{"formula": "MgZn4Te5", "sg": "I-4m2, tetragonal", "xc": "DFT-PBEsol", "static permittivity": 10.8}
{"formula": "In3Al2P2As3", "sg": "R3m, rhombohedral", "xc": "DFT-PBEsol", "remark": "doubtful", "static permittivity": 14.0}
{"formula": "ZnGa2Se2Te2", "sg": "P1", "xc": "DFT-PBEsol", "remark": "doubtful", "static permittivity": 12.6}
{"formula": "LiCu2VSe3S", "sg": "Cm, monoclinic", "xc": "DFT-PBEsol", "remark": "doubtful", "static permittivity": 7.2}
{"formula": "Na2AgNbO4", "sg": "I-42m", "xc": "GAM", "static permittivity": 6.7}
{"formula": "Rb3Sc2AlSb3H3", "sg": "R3, rhombohedral", "xc": "DFT-PBEsol", "static permittivity": 10.6}
{"formula": "Zn4SeS2Te", "sg": "I-4", "case": "-1% biaxial strain in the (100) plane", "xc": "DFT-r2SCAN", "static permittivity": 9.5}
{"formula": "RbNaCd2P2", "sg": "P4mm, tetragonal", "case": "on the lattice of RbNaMg2P2", "xc": "r2SCAN+D4", "remark": "doubtful", "static permittivity": 17.5}
{"formula": "Mg2S3O", "sg": "P21", "xc": "r2SCAN+D3(BJ)-ATM", "static permittivity": 11.4}
{"formula": "Mg2PbS3", "sg": "P-3m1, trigonal", "xc": "DFT-PBEsol", "static permittivity": 28.3}
{"formula": "In2GaAl2N5", "sg": "R3m, rhombohedral", "case": "+2% uniaxial strain along [1-100]", "xc": "DFT-PBEsol", "remark": "doubtful", "static permittivity": 11.3}
{"formula": "MgGeP2", "sg": "I-42d", "case": "+2.4% uniaxial strain along [001]", "xc": "r2SCAN+D3(BJ)", "static permittivity": 10.6}
{"formula": "hexagonal BaBr2", "sg": "P-62m", "case": "-1.5% uniaxial strain along [1-100]", "xc": "DFT-r2SCAN", "static permittivity": 11.6}
{"formula": "orthorhombic LaInO3", "case": "-0.75% uniaxial strain along [100]", "xc": "DFT-PBEsol", "static permittivity": 26.4, "measured": "unstrained LaInO3 (orthorhombic perovskite, Pnma): static permittivity 23.7 (single crystal)"}
{"formula": "CsKLuInCl6", "sg": "R3, rhombohedral", "case": "on the lattice of CsKScInCl6", "xc": "DFT-r2SCAN", "static permittivity": 9.8}
{"formula": "Cd2Zn3Te5", "sg": "I-4m2, tetragonal", "xc": "DFT-PBEsol", "remark": "doubtful", "static permittivity": 11.8}
{"formula": "BAl2N3", "sg": "Imm2, orthorhombic", "xc": "DFT-r2SCAN", "static permittivity": 11.4}
{"formula": "CsRbAgSb", "sg": "P21/m", "xc": "DFT-PBEsol", "remark": "doubtful", "static permittivity": 11.8}
{"formula": "LaLuY2O6", "sg": "Pm", "case": "+1% uniaxial strain along [100], other dimensions held", "xc": "DFT-r2SCAN", "static permittivity": 21.1}
{"formula": "BaSr3Mg2As4", "sg": "Cm, monoclinic", "xc": "DFT-PBEsol", "remark": "doubtful", "static permittivity": 16.2}
{"formula": "Ba2GaNbO6", "sg": "Fm-3m, cubic", "case": "+1.5% biaxial strain in the (111) plane", "xc": "r2SCAN+D3(BJ)-ATM", "static permittivity": 39.1}
{"formula": "SrS3", "sg": "P-421m, tetragonal", "xc": "DFT-r2SCAN", "static permittivity": 13.2}
{"formula": "BaYF5", "sg": "P4/mmm, tetragonal", "case": "-0.75% biaxial strain in the (001) plane", "xc": "DFT-r2SCAN", "static permittivity": 11.3}
{"formula": "Al2STe2", "sg": "Imm2", "xc": "DFT-PBEsol", "static permittivity": 9.9}